With DFT (LDA), we obtain for the (001) surface of AlN (space group Fm-3m) (10.1 Å film) a theoretical direct band gap of 3.785 eV. Measurements on AlN (F-43m) find a smallest direct gap of 5.93 eV (film, spectroscopic ellipsometry).